Calculated properties

Within GGA-PBEsol, cubic MgS$_8$Sc$_4$Zn (F$\bar{4}$3m, no. 216) is found to have a volume of 21 Å³/atom.
Within GGA-PBE, FeCoSn2 (P6/mmm) is found to have a volume of 18 Å³/atom.
Within r2SCAN+D4, rhombohedral AuZn (R$\bar{3}$m, no. 166) is found to have a volume of 15 Å³/atom. When AuZn (Pm-3m) is measured, the volume is 16.23 Å³/atom (diffraction).
tetragonal AgAu$_5$Pt$_6$ (I4mm, no. 107) was studied in GGA-PBEsol, where its volume equals 16 Å³/atom.
TaVN2 (Imm2) was studied in MACE-MPA-0 (machine-learned potential), where its volume equals 10 Å³/atom.
spinel N$_4$Si$_3$ was studied in SevenNet-0 (machine-learned potential), where its volume equals 8 Å³/atom. When N4Si3 (P63/m) is measured, the volume is 10.39 Å³/atom (150 K, diffraction).
Within GGA-PBEsol, alpha-CuInSe$_2$ is found to have a volume of 24 Å³/atom. As measured, it has a volume of 24.26 Å³/atom (diffraction).
Within LDA, trigonal Hg$_8$SSe$_3$Te$_4$ (P3m1, no. 156) is found to have a volume of 30 Å³/atom.
cubic GaInPt (F$\bar{4}$3m, no. 216) was studied in PET-OMat-S (machine-learned potential), where its volume equals 21 Å³/atom.
Within r²SCAN, hexagonal N$_2$W (P$\bar{6}$m2, no. 187) is found to have a volume of 10 Å³/atom. Experimentally, N2W (R-3m) has a volume of 13.18 Å³/atom (diffraction).
Within PET-MAD-S 1.6 (machine-learned potential), triclinic AlAs$_4$B$_6$InP$_4$ (P1, no. 1) is found to have a volume of 15 Å³/atom.
hcp Zn (P6$_3$/mmc, no. 194) was studied in PET-OMat-S (machine-learned potential), where its volume equals 15 Å³/atom. In experiments on it, the volume is 15.21 Å³/atom (diffraction).
Within PW91, monoclinic ordered Cd$_{0.8}$Zn$_{0.2}$S (Cm, no. 8) is found to have a volume of 25 Å³/atom.
Within PBE+D3(BJ), In2PSb (P-4m2) is found to have a volume of 30 Å³/atom.
Within MACE-MPA-0 (machine-learned potential), CoPtCu (P3m1) is found to have a volume of 13 Å³/atom.
Within GGA-PBE, eta-AuSn$_4$ (Ccce, no. 68) is found to have a volume of 26 Å³/atom. As measured, AuSn4 (Aea2) has a volume of 24.84 Å³/atom (diffraction).
Within optB88-vdW, trigonal HgPd$_2$Te$_3$ (P$\bar{3}$m1, no. 164) is found to have a volume of 25 Å³/atom.
rhombohedral InO$_3$Sc (R32, no. 155) was studied in MACE-MPA-0+D3(BJ) (machine-learned potential), where its volume equals 12 Å³/atom.
1T-PtSe$_2$ was studied in vdW-DF-C09, where its volume equals 21 Å³/atom. In experiments on it, the volume is 20.18 Å³/atom (diffraction).
tetragonal CHf$_2$N (P4/mmm, no. 123) was studied in r²SCAN, where its volume equals 12 Å³/atom.
Within MACE-MPA-0 (machine-learned potential), cubic Ba$_2$O$_6$TiZr (Fm$\bar{3}$m, no. 225) is found to have a volume of 14 Å³/atom.
tetragonal ordered Sn$_{0.75}$Ge$_{0.25}$O$_2$ (I$\bar{4}$2m, no. 121) was studied in rigid-ion Morse (force field), where its volume equals 11 Å³/atom.
SnGe3 (P-3m1) was studied in r²SCAN, where its volume equals 26 Å³/atom.
Within r²SCAN, cubic Al$_4$La$_3$O$_{12}$Y (Im$\bar{3}$m, no. 229) is found to have a volume of 11 Å³/atom.
Within GGA-PBEsol, orthorhombic ordered Ge$_{0.5}$Si$_{0.5}$O$_2$ (C222$_1$, no. 20) is found to have a volume of 15 Å³/atom.
Ta3Mo2 (Fmmm) was studied in MACE-MPA-0 (machine-learned potential), where its volume equals 17 Å³/atom.
Within PET-OMat-S (machine-learned potential), monoclinic CCl$_2$N$_2$Sr$_2$ (C2/m, no. 12) is found to have a volume of 22 Å³/atom. As measured, CCl2N2Sr2 (C2/m) has a volume of 20.98 Å³/atom (diffraction).
Within PET-OMat-S (machine-learned potential), cubic ordered Al$_{0.75}$In$_{0.25}$N (P$\bar{4}$3m, no. 215) is found to have a volume of 12 Å³/atom.
Within GGA-PBEsol, orthorhombic CsI$_3$ (Pnma, no. 62) is found to have a volume of 47 Å³/atom. Experimentally, it has a volume of 47.45 Å³/atom (diffraction).
orthorhombic C$_5$Hf$_2$NbTaTi (Imm2, no. 44) was studied in GGA-PBEsol, where its volume equals 11 Å³/atom.
orthorhombic HfO$_2$ (Pca2$_1$, no. 29) was studied in GGA-PBEsol, where its volume equals 11 Å³/atom. Experimentally, HfO2 (P21/c) has a volume of 11.53 Å³/atom (diffraction).
Within GGA-PBE, CuAu-I-type GaSb$_{0.5}$As$_{0.5}$ is found to have a volume of 27 Å³/atom.